formula, space group, system, measured, theory, remark, result
cobalt, Fm3̄m, -, "Young's modulus 199.7 GPa (β (fcc), 298 K), C11 225 GPa (298 K), C12 160 GPa (298 K), C44 92 GPa (298 K), Poisson's ratio 0.337 (β (fcc), 298 K); Co (hcp, P63/mmc): shear modulus 75.8 GPa", SevenNet-l3i5 (machine-learned potential), -, arithmetic mean of the Voigt and Reuss shear moduli 63.02 GPa; polycrystalline Young's modulus (Hill) 156.1 GPa; C11 131.9 GPa; C12 83.30 GPa; C44 116.8 GPa; isotropic Poisson ratio (VRH) 0.238
disodium tellurite, Pma2, +0.75% strain applied along the [100] axis, -, DFT-PBE, doubtful: it includes the strain energy of another functional's geometry, strain-induced change in total energy -0.448 meV per atom